DFT results

compound & space group & theory & remark & result & measured \\
\hline
CsLiSO4 & No. 62 & B3LYP & - & average volume per atom 17.1 A^3/atom & volume 16.25 Å³/atom (diffraction) \\
spessartine (Mn3Al2Si3O12) & - & DFT-PBE & in its own antiferromagnetic order & magnetization M 0.00 Bohr magnetons per atom & - \\